Simulation summary

PdNi2Ge (P4/mmm, tetragonal) by rVV10 → density of states within about 0.2 eV of the Fermi level 0.577 states/eV per atom, mean Fermi velocity 1.545 10⁵ m/s
CrSe2 (Pa-3) by r²SCAN+rVV10 → theoretical band gap 0.00 eV [experiment: CrSe2 (1H (trigonal prismatic) monolayer, P63/mmc): band gap 0.75 eV (monolayer, film, nanostructure, scanning tunneling spectroscopy)]
MgSn4S5 (R-3m, rhombohedral), same cell size and shape as Pb4MgS5 by N12 → density of states within about 0.2 eV of the Fermi level 0.017 states/eV per atom
ZnMgO2 (R3m, rhombohedral), -1.5% biaxial strain parallel to (0001) by r²SCAN → energy relative to the unstrained cell 4.749 meV/atom, mean in-plane stress, positive in tension -4.171 GPa
InLuSe2 (Amm2, orthorhombic) by HSE06 → theoretical band gap 0.27 eV
NaKSe (P4/nmm, tetragonal) by GAM → shear modulus (Hill average) 10.79 GPa, Young's modulus (Hill average) 27.12 GPa, elastic constant C11 36.53 GPa, elastic constant C12 4.22 GPa, elastic constant C13 13.50 GPa
GaInB4N6 (Cm, monoclinic) by HSEsol+SOC → theoretical smallest direct gap 1.874 eV
AlGaIn2P4 (Cm, monoclinic) by HSE06 → theoretical band gap 1.93 eV [experiment: Al0.25Ga0.25In0.5P (alloy, F-43m): band gap 2.25 eV (disordered alloy, at direct-indirect crossover composition)]
LuAt3 (Cmcm) by PET-MAD-S 1.6+D3(BJ) (machine-learned potential) → bulk modulus 17 GPa
phase III potassium nitrate by LDA → theoretical smallest direct gap 2.972 eV
AuPtNb2 (P4/mmm, tetragonal), same cell size and shape as Nb2PtNi by r²SCAN → Drude plasma energy (mean over directions) 6.555 eV, Drude plasma energy (in the basal plane) 6.907 eV, Drude plasma energy (along c) 5.787 eV, resistivity times mean free path, ρλ (mean over directions) 8.091 10⁻¹⁶ Ω m², resistivity times mean free path, ρλ (in the basal plane) 7.226 10⁻¹⁶ Ω m², resistivity times mean free path, ρλ (along c) 10.64 10⁻¹⁶ Ω m²
Ge3Pb3C2 (Cm, monoclinic) by HSE03+SOC → volume 21.8 Å³ per atom
CuPdZr (I4mm, tetragonal) by PET-MAD-S 1.6 (machine-learned potential) → energy of formation -0.49 eV per atom
ZnHg3S4 (I-42m) by MACE-MPA-0 (machine-learned potential) → energy of formation -0.30 eV per atom
Cu3Au-type SnNi3, +1.5% biaxial strain parallel to (001) by OFR2 → density of states within about 0.2 eV of the Fermi level 0.673 states/eV per atom, mean Fermi velocity 1.495 10⁵ m/s, energy relative to the unstrained cell 4.106 meV/atom, mean in-plane stress, positive in tension 3.752 GPa
V2HfS3Se3 (P3m1, trigonal), same cell size and shape as HfSn2S3Se3 by rVV10 → density of states within about 0.2 eV of the Fermi level 0.822 states/eV per atom, spin polarisation near the Fermi level 85.98 %, largest spin moment on one atom 1.412 μB